{"compound": "K2MnSe2", "space_group": "Ibam", "method": "HSE", "remark": "not the ground state", "calculated widest gap near the Fermi level [eV]": 2.639, "calculated gap between filled and empty levels [eV]": 2.639, "largest spin moment on one atom [μB]": 4.468}
{"compound": "NbMo3S3Se5", "space_group": "Cm, monoclinic", "method": "r²SCAN+rVV10", "remark": "doubtful: the average over energy may be far from the value at the Fermi level itself, and can even change the other way", "density of states within about 0.4 eV of the Fermi level [states/eV per atom]": 0.313}
{"compound": "MgVO3", "space_group": "Cmcm, orthorhombic", "method": "LDA", "largest spin moment on one atom [μB]": 0.986}
{"compound": "La2Ni3Ge", "space_group": "P-6m2, hexagonal", "method": "GGA-PBEsol", "density of states within about 0.2 eV of the Fermi level [states/eV per atom]": 0.678, "shear modulus (Hill average) [GPa]": 28.54, "Young's modulus (Hill average) [GPa]": 77.96, "elastic constant C11 [GPa]": 149.4, "elastic constant C12 [GPa]": 103.6, "elastic constant C13 [GPa]": 65.90}
{"compound": "monoclinic ZrO2", "space_group": "P2_1/c, monoclinic", "system": "Ru incorporated on the Zr sublattice (Ru_Zr), 1 in 8", "method": "r²SCAN+D3(BJ)", "substitution energy [eV]": 9.12}
{"compound": "Si4C", "space_group": "R-3m, rhombohedral", "system": "(11-20) face, 3.5 Å film", "method": "AM05", "work function [eV]": 4.50}
{"compound": "TiAl3-type Pd3In", "space_group": "I4/mmm, tetragonal", "system": "Li incorporated on the In sublattice (Li_In), 1 in 8", "method": "r²SCAN", "lattice constant a [Å]": 4.084, "lattice constant c [Å]": 7.582, "mean distance from the doped site to its 12 nearest neighbours [Å]": 2.789, "change in volume per atom [%]": -1.067}
{"compound": "Zr5AlPb2", "space_group": "I4/mcm, tetragonal", "system": "(101) face, 4.9 Å film", "method": "GGA-PBEsol", "surface energy [J/m2]": 1.60}
{"compound": "HfV2SnS8", "space_group": "Pm, monoclinic", "system": "sheet, 2 layers", "method": "BEEF-vdW", "density of states within about 0.2 eV of the Fermi level [states/eV per atom]": 0.396, "spin polarisation near the Fermi level [%]": 93.07, "largest spin moment on one atom [μB]": 1.117}
{"compound": "BaAuZnIn", "space_group": "R3m, rhombohedral", "system": "(11-20) face, 4.5 Å film", "method": "HSE", "remark": "doubtful: this k-mesh is coarse for a metal", "ionization energy [eV]": 3.39}
{"compound": "La5NS4", "space_group": "I4/mmm, tetragonal", "system": "(110) face, 5.7 Å film", "method": "r²SCAN", "work function [eV]": 2.04}
{"compound": "La2Ni3AgSi4", "space_group": "P-4m2", "system": "neutral Ag interstitial, 30-atom cell", "method": "GGA-PBEsol", "density of states within about 0.4 eV of the Fermi level [states/eV per atom]": 0.452}
{"compound": "AgSnF6", "space_group": "P-1", "system": "neutral F vacancy (site 3 of 3), 32-atom cell, from the pure elements", "method": "HSE", "remark": "doubtful: it includes the strain energy of another functional's geometry", "defect formation energy [eV]": 1.34}
{"compound": "15R-ZnS", "system": "(11-20) face, 7.6 Å film", "method": "GGA-PBEsol", "ionization energy [eV]": 6.14, "experiment": "ZnS (phase not stated): ionisation energy = 7.5 eV"}
{"compound": "HfTiPt9In", "space_group": "I4/mmm, tetragonal", "method": "OFR2", "density of states within about 0.4 eV of the Fermi level [states/eV per atom]": 0.414}
{"compound": "CaLa2HfO6", "space_group": "R3", "system": "Sb substituting for Hf, 1 in 4", "method": "r²SCAN+D3(BJ)-ATM", "substitution energy [eV]": 7.81}
{"compound": "CrS2", "space_group": "R3m, rhombohedral", "system": "sheet, 3 layers", "method": "rMGGAC", "calculated smallest direct gap [eV]": 0.849}
{"compound": "BeCdZn2S4", "space_group": "Cm, monoclinic", "method": "rVV10", "calculated widest gap near the Fermi level [eV]": 1.871, "calculated gap between filled and empty levels [eV]": 1.871}
{"compound": "BaNbRhAs2", "space_group": "I-4m2, tetragonal", "method": "r²SCAN", "energy of formation [eV/atom]": -0.94}
{"compound": "Fe3Pt", "space_group": "I4/mmm, tetragonal", "system": "(100) face, 5.5 Å film", "method": "GGA-PBEsol", "remark": "doubtful", "net moment [μB/atom]": 2.23}
{"compound": "TaCo6Al", "space_group": "P4/mmm, tetragonal", "method": "GGA-PBEsol", "volume [Å³/atom]": 11.3}
{"compound": "ScNbO4", "space_group": "C2/m", "method": "TASK", "calculated smallest direct gap [eV]": 4.728, "experiment": "ScNbO4 (monoclinic wolframite-type, P2/c): band gap = 4.8 eV (powder, UV-vis diffuse reflectance)"}
{"compound": "Ta2W2S3Se5", "space_group": "P3m1, trigonal", "system": "neutral Se on the S site (Se_S) (site 2 of 3), 36-atom cell", "method": "r²SCAN", "density of states within about 0.4 eV of the Fermi level [states/eV per atom]": 0.327}
{"compound": "HfTaS2Te2", "space_group": "P3m1", "system": "neutral Te vacancy (next to 3 Ta), 24-atom cell, from the pure elements", "method": "r²SCAN+rVV10", "defect formation energy [eV]": 1.66}
{"compound": "CaNi5Al7", "space_group": "C2, monoclinic", "method": "r²SCAN", "density of states within about 0.4 eV of the Fermi level [states/eV per atom]": 0.450}
{"compound": "Ti3Ir2In3", "space_group": "P-62m, hexagonal", "system": "Nb incorporated on the Ti sublattice (Nb_Ti), 1 in 9", "method": "SOGGA", "density of states within about 0.4 eV of the Fermi level [states/eV per atom]": 0.551}
{"compound": "CoPt3", "space_group": "Pm-3m", "system": "(111) surface, 11.1 Å film", "method": "PBEsol+DMFT", "calculated band gap [eV]": 0.00}
{"compound": "Hf3ZrS5Te3", "space_group": "Pm", "system": "neutral Te vacancy (next to 1 Hf and 2 Zr), 24-atom cell", "method": "rVV10", "remark": "doubtful: the moment doesn't fit the electron count, so bands are partly filled on this k-mesh", "net spin moment of the cell [μB]": 0.782, "largest spin moment on one atom [μB]": 0.092}
{"compound": "NiAg7", "space_group": "Fm-3m, cubic", "system": "Cd incorporated on the Ag sublattice (Cd_Ag) (next to 12 Ag), 1 in 28", "method": "GGA-PBEsol", "substitution energy [eV]": -0.21}
{"compound": "Ba5V5O14", "space_group": "P-3m1, trigonal", "system": "As incorporated on the O sublattice (As_O) (2-fold site), 1 in 14", "method": "GGA-PBEsol", "density of states within about 0.4 eV of the Fermi level [states/eV per atom]": 0.352, "spin polarisation near the Fermi level [%]": 52.59, "net spin moment of the cell [μB]": 4, "largest spin moment on one atom [μB]": 1.355}
{"compound": "Ba4In2O", "space_group": "I4_1/amd, tetragonal", "method": "BEEF-vdW", "density of states within about 0.4 eV of the Fermi level [states/eV per atom]": 0.393}
{"compound": "Nb2RhCo2", "space_group": "P4/mbm, tetragonal", "system": "(100) face, 13.5 Å film", "method": "rev-vdW-DF2", "density of states within about 0.2 eV of the Fermi level [states/eV per atom]": 0.969}